Calculated properties

AM05 predicts that Sr2Sc (R-3m, no. 166) has a volume per atom of 39.5 A^3/atom.
PET-OMat-S (machine-learned potential) gives Nb2Rh2BiSb (P-4m2, no. 115) a volume per atom of 20.8 A^3/atom.
CHGNet 0.3.0 (machine-learned potential) predicts that D019 Ti3Sn (P63/mmc) has a volume per atom of 18.0 A^3/atom.
GGA-PBEsol gives WSi2C3 (Imm2, no. 44) (+1.5% axial strain in the [001] direction) a volume per atom of 11.2 A^3/atom.
r²SCAN gives ordered AlP0.8As0.2 (I-4, no. 82) a volume per atom of 21.0 A^3/atom.
HSE gives CaNi3ZnAl (P2/m, no. 10) (-0.5% axial strain in the [100] direction) a volume per atom of 14.9 A^3/atom.
HSE06+D3(BJ) gives InSbSe3 (P21/m, no. 11) a volume per atom of 25.0 A^3/atom.
HISS gives Ga2GeSe (I-42d, no. 122) a volume per atom of 23.5 A^3/atom.
vdW-DF3-opt1 predicts that RbAlBr5Cl (P1) has a volume per atom of 34.4 A^3/atom.
BEEF-vdW predicts that Li2H6PtO6 (P-3, no. 147) has a volume per atom of 8.1 A^3/atom.
GGA-PBEsol predicts that Na4RaP2 (R-3m, no. 166) (-2% axial strain in the [1-100] direction) has a volume per atom of 25.4 A^3/atom.
GGA-PBEsol predicts that La3YSc4Sb4 (I4mm) has a volume per atom of 26.9 A^3/atom.
HSEsol gives CuNiSb (P4/nmm, no. 129) a volume per atom of 14.9 A^3/atom.
MACE-MPA-0 (machine-learned potential) gives HfSn3O8 (P2, no. 3) a volume per atom of 12.4 A^3/atom.
Experiment gives unstrained Ag3In (Pm-3m) a volume of 17.79 Å³/atom (diffraction). BEEF-vdW gives alpha′-Ag3In (Pm-3m, no. 221) (-1% axial strain in the [111] direction) (remark: doubtful: the k-mesh, or the interpolation on it, may be too coarse) a volume per atom of 19.8 A^3/atom.
GGA-PBEsol gives Mg3Mn3Se4Te2 (P3m1, no. 156) (under biaxial strain of +2% in the (0001) plane) (remark: not the ground state) a volume per atom of 27.9 A^3/atom.
HISS gives Sn2Ge2Te3Se5 (P1, no. 1) a volume per atom of 31.9 A^3/atom.
Experiment gives SiS2 (I-42d) a volume of 21.34 Å³/atom (diffraction). r²SCAN gives tetragonal silicon disulfide (I-42d, no. 122) a volume per atom of 22.4 A^3/atom.
r²SCAN-L predicts that ordered MgS0.2Se0.8 (Immm, no. 71) (at 4 gigapascals) has a volume per atom of 18.6 A^3/atom.
rev-vdW-DF2 gives SbOBr (P4/nmm) a volume per atom of 20.0 A^3/atom.
optB88-vdW gives Cu3InAl2 (P4/mmm, no. 123) (remark: doubtful: it relaxed to a cell whose proportions differ from the given one's by over 8%) a volume per atom of 15.1 A^3/atom.
GGA-PBEsol gives SrIr3Ga2 (P6/mmm, no. 191) a volume per atom of 17.4 A^3/atom.
MACE-MPA-0 (machine-learned potential) gives MgCd3Se3S (R3m) a volume per atom of 28.4 A^3/atom.
MACE-MPA-0 (machine-learned potential) gives CaLaAuCu (F-43m, no. 216) a volume per atom of 24.9 A^3/atom.